With rev-vdW-DF2, we obtain for 3R-tungsten(IV) selenide a calculated minimum vertical band gap of 1.611 eV. Measurements on WSe2 (P63/mmc) find a smallest direct gap of 1.62 eV (spectroscopic ellipsometry).